DFT results

Q: What does PBE give for the point defect V(Cd) (q = 0) in trigonal ordered Mg₀.₂₅Cd₀.₂₅Zn₀.₅S (space group P3m1) (cell size N_atoms = 32)?
A: The mean outward NN displacement Δr around the defect is -0.146 Å and the max. displacement of host atoms is 0.180 Å.

Q: What does r2SCAN give for Cs2MnTe2 (space group C2/c)?
A: The maximum site-projected spin moment is 4.350 μ_B.

In the lab, HgSe (F-43m) shows an ionisation energy of 5.8 eV (photoelectric threshold).
Task: estimate the HSE06+D3(BJ) result for the (110) surface plane of zinc-blende mercury selenide (space group F-43m) (15.5 Å thick film).
Answer: ionisation energy 5.78 eV

Task: estimate the PBEsol result for Se substituting for Sb in Al2AsSb (space group P-4m2) (1 in 8).
Answer: substitution energy E_sub -0.35 eV

Q: What does GFN1-xTB (tight binding) give for orthorhombic ordered In₀.₅Al₀.₅P₀.₅As₀.₅ (space group Pmm2)?
A: The atomic volume is 23.9 Å^3/atom.

As measured, undoped Si (diamond structure, Fd-3m) has a band gap of 1.1 eV (0 K).
Task: estimate the SCAN result for the point defect As(Si) (site 2 of 4) in monoclinic silicon (space group C2/m) (1/32 substitution).
Answer: calculated maximum gap around the Fermi energy 0.232 eV and calculated occupied-unoccupied gap 0.000 eV

Task: estimate the SCAN result for the (100) surface plane of tetragonal gallium phosphate (space group I-4) (7.4 Å thick film).
Answer: ionisation energy 8.97 eV

Task: estimate the PBE+D3(BJ) result for the (100) surface plane of tetragonal ordered Si₁.₅Ge₀.₅C (space group I-4m2) (6.6 Å thick film) (remark: doubtful: it includes the strain energy of another functional's geometry).
Answer: E_surf 1.56 J/m2

Experimentally, bulk ReSSe (alloy, P-1) has an optical gap of 1.39 eV (exciton peak in optical absorption).
Task: estimate the r2SCAN+rVV10 result for a sheet of trigonal ReSSe (space group P-3m1) (number of layers: 3).
Answer: calculated bandgap 0.00 eV

Task: estimate the LDA result for a sheet of Sb2SeTe2 (space group R3m) (3 layers) (remark: doubtful).
Answer: EA 5.42 eV

In experiments on the (0001) surface of Zn (P63/mmc), the work function is 4.26 eV ((0001) face, photoelectric).
Task: estimate the PBEsol result for the (0001) surface plane of hexagonal close-packed zinc (16.2 Å thick film).
Answer: vacuum work function 4.27 eV

As measured, bulk GeO2 (rutile, P42/mnm) has a band gap of 4.68 eV.
Q: What does HSE03 give for the (001) surface plane of alpha-cristobalite germanium dioxide (space group P4₁2₁2) (9.1 Å thick film)?
A: The calculated bandgap is 3.46 eV.

Task: estimate the rev-vdW-DF2 result for MgNSe3 (space group R-3).
Answer: DOS near E_F (about ±0.2 eV) 0.166 states/eV per atom

Task: estimate the r2SCAN result for the point defect Bi(Ca) in rhombohedral PbCaS₂ (space group R-3m) (1/7 substitution).
Answer: calculated maximum gap around the Fermi energy 1.587 eV and calculated occupied-unoccupied gap 0.000 eV

Q: What does LDA give for the (001) surface plane of beta-iron monoboride (6.0 Å thick film) (remark: doubtful: it includes the strain energy of another functional's geometry)?
A: The E_surf is 3.64 J/m2.

Task: estimate the WC result for As substituting for Se in La2O2Se (space group P-3m1) (1 in 6) (remark: doubtful: the moment doesn't fit the electron count, so bands are partly filled on this k-mesh).
Answer: total spin magnetic moment of the cell 0.772 μ_B and maximum site-projected spin moment 0.489 μ_B

Task: estimate the WC result for the (100) surface plane of tetragonal BiAlW (space group I4mm) (3.5 Å thick film).
Answer: DOS near E_F (about ±0.2 eV) 1.241 states/eV per atom

Task: estimate the r2SCAN result for the (111) surface plane of antifluorite magnesium stannide (15.7 Å thick film).
Answer: EA 2.95 eV

Q: What does PET-OMAD-S (machine-learned potential) give for Ga2CS (space group R3m) (remark: without LO-TO splitting)?
A: The highest optical phonon frequency at Γ is 621 cm-1.

Task: estimate the PBE result for the (100) surface of LaIr2As2 (space group P4/nmm) (4.3 Å film).
Answer: vacuum work function 4.02 eV

Task: estimate the PBEsol result for As substituting for Si in La3Si2 (space group P4/mbm) (1 in 12).
Answer: lattice constant a 7.840 Å, c 4.351 Å, mean dopant–nearest-neighbour distance 2.667 Å and ΔV/V (per-atom volumes) -0.123 %

Q: What does PBE give for the point defect V(Ti) (q = 0) in cubic perovskite strontium titanate (40-atom cell, chemical potentials of the pure elements) (remark: doubtful: it includes the strain energy of another functional's geometry)?
A: The formation enthalpy is 14.42 eV.

As measured, undoped Si3N4 (amorphous) has a band gap of 5.0 eV (approximate value).
Q: What does LDA give for the point defect V(N) (q = 0) in willemite-II silicon nitride (cell size N_atoms = 28)?
A: The calculated maximum gap around the Fermi energy is 1.867 eV and the calculated occupied-unoccupied gap is 0.000 eV.

Q: What does PBEsol give for the (010) surface of InGa4As3Sb2 (space group Cm) (4.2 Å film)?
A: The EA is 3.79 eV.

Q: What does revPBE give for a neutral Ga vacancy in ScGaAlN3 (space group Imm2) (30-atom cell, from the pure elements) (remark: doubtful: it includes the strain energy of another functional's geometry)?
A: The formation enthalpy is 4.66 eV.

Task: estimate the PBEsol result for trigonal Si₆Ge₅Sn (space group P3m1).
Answer: lattice constant a 3.964 Å and c 19.53 Å

Task: estimate the r2SCAN result for rhombohedral NiPd (space group R-3m).
Answer: DOS near E_F (about ±0.4 eV) 1.070 states/eV per atom, spin polarization P close to the Fermi level -72.62 % and maximum site-projected spin moment 0.917 μ_B

Task: estimate the PBE result for the point defect In(Si) (next to 2 Hf, 6 Si and 4 Ti) in orthorhombic ordered Hf₀.₂₅Ti₀.₇₅Si₂ (space group Amm2) (4.17% In-doped).
Answer: DOS near E_F (about ±0.4 eV) 0.291 states/eV per atom

Q: What does PBE give for the (010) surface plane of orthorhombic FeCo (space group Cmmm) (8.1 Å thick film) (remark: doubtful)?
A: The DOS near E_F (about ±0.2 eV) is 0.887 states/eV per atom.

Q: What does PBE give for the (100) surface plane of orthorhombic MoHfSi (space group Pnma) (6.9 Å thick film)?
A: The vacuum work function is 3.02 eV.

Task: estimate the PBE result for the (010) surface plane of orthorhombic W₃Ti (space group Cmmm) (6.7 Å thick film).
Answer: vacuum work function 4.83 eV

Task: estimate the LDA result for the (010) surface plane of orthorhombic GeSc₂SeTe₃ (space group Imm2) (5.8 Å thick film) (remark: doubtful: it includes the strain energy of another functional's geometry).
Answer: E_surf 0.36 J/m2